compound	space group	system	method	result	experimental value
thallium(I) sulfide (Tl$_2$S)	R3	-	HSEsol	theoretical band-gap energy 1.15 eV	band gap = 1.12 eV (anti-CdI2-type superstructure, optical absorption)
YGa	Cmcm	-	BEEF-vdW	formation enthalpy -0.65 eV atom⁻¹	formation enthalpy = -140 kJ/mol (powder, high-temperature direct synthesis calorimetry)
Cs2CdGe3S8	P212121	on the r2SCAN+rVV10 structure	DD-r2SCANH with r2SCAN's spin-orbit coupling	theoretical band-gap energy 4.22 eV	band gap = 3.38 eV (orthorhombic)
Ti2Ag	I4/mmm	-	revPBE	a 2.965 Å; c-axis lattice parameter 12.127 Å	a = 2.96, c = 11.85 Å (MoSi2 type (C11b), converted to the accepted unit cell)
copper diphosphide (CuP$_2$)	P2$_1$/c	geometry optimized with r2SCAN	DD-r2SCANH with spin-orbit coupling	theoretical minimum direct band gap 1.37 eV	-
wurtzite magnesium telluride	P6$_3$mc	-	DFT-r2SCAN	atomic volume 33.8 A^3/atom	volume = 32.42 Å³/atom (diffraction)
AlB2-type yttrium disilicide	-	-	PBE0	atomic volume 18.8 A^3/atom	volume = 17.71 Å³/atom (diffraction)
rhombohedral antimony telluride	-	-	DFT-PBE	a 4.333 Å; c-axis lattice parameter 31.762 Å	a = 4.258, c = 30.516 Å (tellurantimony)
C14 Laves phase NbFe2	P63/mmc	-	DFT-PBE	magnetic moment per atom 0.31 μB per atom	-
K2S	Fm-3m	-	PBE+D3	a 7.334 Å	a = 7.391 Å (antifluorite)
LaCoGe3	I4mm	-	BEEF-vdW	P-wave velocity 4.70 km/s; S-wave velocity V$_S$ 2.69 km/s; Debye temperature θ$_D$ 332 K	-
manganese germanium diarsenide (MnGeAs$_2$)	I$\bar{4}$2d	-	DFT-r2SCAN	atomisation energy per atom 3.40 eV atom⁻¹	-